Calculated properties

| Formula | Symmetry | System | experimental value | Method | Remark | Result |
|---|---|---|---|---|---|---|
| Lu₁₆Zr₁₅HO₅₂(BO₃) | No. 6 | - | - | r²SCAN | - | atomic volume 15.5 Å³/atom |
| WRu₂Zn | No. 225 | - | - | GGA-PBEsol | - | D_calc 13.52 g/cc; E_compound − E_competing phases -28 meV per atom; density of states at the Fermi level 0.15 per eV per atom |
| ordered Hf₀.₈₇₅Ti₀.₁₂₅O₂ | No. 1 | - | - | r²SCAN | - | modulus of rigidity 102 GPa; E-modulus 252 GPa |
| YCu3Ti4O12 | Im-3 | - | - | r2SCAN+U | the magnetic order is undecided | net magnetization 0.10 μ_B/atom |
| NaBaB₅O₉ | No. 14 | - | - | r²SCAN | - | calculated smallest valence-to-conduction band separation at the same k-point 5.60 eV |
| famatinite Cu3SbS4 | I-42m | (001) surface | - | r2SCAN+rVV10 | - | surface formation energy 0.60 J/m² |
| BaLa2O4 | R-3m | - | - | r2SCAN+U | - | bulk modulus B_0 106 GPa |
| Ra₂P(101) slab | No. 139 | - | - | r2SCAN+D4 | - | surface formation energy 0.20 J/m² |
| Li₃SrAlO₄ | No. 2 | - | - | an estimate of Ce³⁺'s light (PBEsol ΔSCF and a learned potential's force constants) | - | estimated Ce³⁺ Stokes shift 0.21 eV; predicted full width at half maximum of each of the two Ce³⁺ emission sub-bands at 300 K 182 meV |
| La₃ThNi₄ | No. 156 | - | - | r²SCAN | - | D_calc 7.17 g/cc; E_compound − E_competing phases 70 meV per atom; atomisation energy per atom 4.78 eV/atom; density of states at the Fermi level 0.96 per eV per atom |
| 1T-NiTe2 | P-3m1 | - | volume = 22.94 Å³/atom (diffraction) | r²SCAN | - | atomic volume 23.4 Å³/atom |
| Y₁₂AgNb₃O₂₈ | No. 3 | - | - | HSE | - | formation energy per atom -3.19 eV/atom |
| Mn3FeCo4Bi2 | I4/mmm | - | - | r²SCAN | - | net magnetization 1.99 μ_B/atom |
| LaIr₂Si₂(103) slab | No. 139 | - | - | r²SCAN | - | surface formation energy 1.56 J/m² |
| Zr₃TaN₂(221) slab | No. 63 | - | - | r²SCAN | - | surface formation energy 2.49 J/m² |
| Cu₂MgSnTe₄ | No. 82 | - | - | r²SCAN | - | net magnetization 0.00 μ_B/atom |
| Ta3WSe8 | Cm | - | - | r2SCAN+rVV10 | the magnetic order is undecided | maximum local moment m_max 0.23 Bohr magnetons; net magnetization 0.04 T; abs(P(E_F)) 38 %; lowest energy among non-FM spin configurations, referenced to FM 0.0 meV per magnetic atom |
| KLiMnAs₂O₆ | No. 4 | - | - | harmonic phonons (r2SCAN+U, with PBEsol+U's Born charges) | - | lowest optical phonon frequency at Γ from r2SCAN+U (negative if imaginary) 55 cm-1; highest Γ-point phonon frequency without LO-TO splitting (r2SCAN+U) 877 cm-1; wavenumber of the softest cell-doubling mode from r²SCAN+U (negative when imaginary) 34 cm-1; lowest phonon frequency ω_min in r2SCAN+U (negative if imaginary, otherwise set to 0) 0 cm-1; highest r2SCAN+U phonon frequency 900 cm-1; average vibrational frequency from r2SCAN with a Hubbard U correction 348 cm-1 |
| AgAlSiTe₄ | No. 82 | - | - | DD-RSH-CAM with spin-orbit coupling | - | calculated bandgap energy 1.64 eV |
| Gd2B5 | P21/c | - | - | r²SCAN | - | net magnetization 0.00 μ_B/atom |
| Ti₁₆Ge₈O₄₇Te | No. 1 | no spin | - | HSE | - | calculated bandgap energy 3.24 eV |
| TlCu₂Te₂ | No. 139 | - | - | r²SCAN | - | D_calc 7.76 g/cc; E_compound − E_competing phases -28 meV per atom; density of states at the Fermi level 0.34 per eV per atom |
| Ba₁₆LaCu₇TaTe₇O₄₈ | No. 65 | - | - | r²SCAN | the magnetic order is undecided | net magnetization 0.01 μ_B/atom |
| Pb₂AcIClF₅ | No. 5 | - | - | r2SCAN+rVV10 | - | modulus of rigidity 21 GPa; E-modulus 55 GPa |
| ZnSiAs₂ | No. 112 | - | - | G0W0 from r2SCAN (with r2SCAN's spin-orbit coupling added) | - | calculated minimum direct band gap (G0W0+SOC) 1.37 eV; calculated G₀W₀+SOC gap difference E_g(direct) − E_g(fundamental) 0.36 eV |
| InPaO₄ | No. 13 | - | - | r2SCANh | - | calculated bandgap energy 4.30 eV |
| SnV₂Br₆ | No. 10 | - | - | r2SCAN+rVV10 | - | formation energy per atom -1.05 eV/atom |
| NaSn₂(PO₄)₃(011̄2) slab | No. 148 | - | - | r²SCAN | - | surface formation energy 0.96 J/m² |
| PdSn2 | Pa-3 | - | PdSn2 (I41/acd): volume = 21.37 Å³/atom (diffraction) | r²SCAN | - | atomic volume 23.4 Å³/atom |
| OsIr₂(010) slab | No. 71 | - | - | r²SCAN | - | surface formation energy 3.18 J/m² |
| In2SeS2 | Cm | - | - | r2SCAN+rVV10 | - | atomic volume 23.6 Å³/atom |
| Ca2ErTaO6 | Pc | - | - | HSE | 4f levels left out | calculated smallest valence-to-conduction band separation at the same k-point 6.17 eV |